Calculated properties

1. LaTlI (P-3m1), sheet, 2 layers: r2SCAN+D3(BJ) calculated VBM–CBM gap 0.55 eV
2. WMoMg2N4 (C2/m, no. 12): DFT-LDA calculated VBM–CBM gap 0.82 eV
3. MoNbSi (Pnma, no. 62): WC calculated VBM–CBM gap 0.00 eV
4. GaSrSiH (P3m1, no. 156), (11-20) facet, 8.3 Å thick film: r²SCAN calculated VBM–CBM gap 0.72 eV
5. PtVSSe3 (Cm, no. 8), freestanding sheet, 2 ML: rVV10 calculated VBM–CBM gap 0.00 eV
6. ordered Na0.5Li0.5O (P63/mmc, no. 194): HSE calculated VBM–CBM gap 3.76 eV
7. TiTaIr2 (P4/mmm): HSE calculated VBM–CBM gap 0.00 eV
8. Na4Rb2Cs2Se3S (I4mm, no. 107): HLE17 calculated VBM–CBM gap 3.12 eV
9. NiPd2 (Immm, no. 71): HISS calculated VBM–CBM gap 0.00 eV
10. Cd3Zn3Ba5 (P-6m2, no. 187): HSE calculated VBM–CBM gap 0.00 eV
11. Zn4Hg2Cd2Se5S3 (Pm, no. 6): ωB97X calculated VBM–CBM gap 5.35 eV
12. NiCoSrP2 (I-4m2, no. 119), (1 0 0) facet, 5.7 Å thick film: HSE calculated VBM–CBM gap 0.00 eV
13. Hg2Cd4S3Te3 (Cm, no. 8): PBE0 calculated VBM–CBM gap 1.17 eV
14. GaCd2LiSe4 (I-42m, no. 121): r²SCAN calculated VBM–CBM gap 1.86 eV
15. ordered Ge0.8Si0.2 (C2/m, no. 12), (1 0 0) facet, H-terminated 17.2 Å slab: vdW-DF calculated VBM–CBM gap 0.87 eV [expt.: bulk Ge0.8Si0.2 (diamond, random alloy, Fd-3m): band gap = 0.85 eV (300 K)]
16. AgBO2 (silver metaborate) (C2/c, no. 15), (1 0 0) facet, 8.7 Å thick film: HSE03 calculated VBM–CBM gap 2.42 eV
17. Cd5Rh6Mn (Cmmm, no. 65): GGA-PBEsol calculated VBM–CBM gap 0.00 eV
18. TaTi (P4/nmm, no. 129), (1 0 0) facet, 11.4 Å thick film: SG4 calculated VBM–CBM gap 0.00 eV
19. ScLaO2 (C2/m, no. 12): mBEEF calculated VBM–CBM gap 0.00 eV
20. Sn2Ca3BaSb4 (C2, no. 5): HSE calculated VBM–CBM gap 0.00 eV
21. Cs2HOCl (P21/m): TASK calculated VBM–CBM gap 6.55 eV
22. AlB2 (aluminum diboride) (P6/mmm, no. 191): r2SCAN+D3(BJ)-ATM calculated VBM–CBM gap 0.00 eV
23. Y4GeBiTe2 (P2/m, no. 10): GGA-PBEsol calculated VBM–CBM gap 0.00 eV
24. SnPbSTe (Cm, no. 8): HSE calculated VBM–CBM gap 0.69 eV
25. TaSe2 (Cmce), sheet, 2 layers: TM calculated VBM–CBM gap 0.00 eV [expt.: bulk TaSe2 (phase not stated): band gap = 0 eV (a metal, no gap)]
26. IrSiTe (P21/c, no. 14), (0 0 1) facet, 8.7 Å thick film: r²SCAN calculated VBM–CBM gap 0.00 eV
27. RbMgAgTe2 (I-4m2), (100) surface, 6.7 Å film: DFT-LDA calculated VBM–CBM gap 0.59 eV
28. AlCuNiZr (F-43m, no. 216): HSE12s calculated VBM–CBM gap 0.00 eV
29. Zn5Mn2, (001) surface slab, ~10 Å slab cut parallel to {11-23} of the hexagonal parent structure, with Ni occupying the outermost Mn sites: r²SCAN calculated VBM–CBM gap 0.00 eV
30. Zn5NbZr4 (P4/mmm, no. 123), (1 1 0) facet, 9.5 Å thick film: HSEsol calculated VBM–CBM gap 0.00 eV
31. Pd4Sr2P3 (I-4m2, no. 119): HSE calculated VBM–CBM gap 0.00 eV
32. Np2Se5 (P42/nmc), (001) surface, 5.2 Å film: optB86b-vdW+SOC calculated VBM–CBM gap 0.00 eV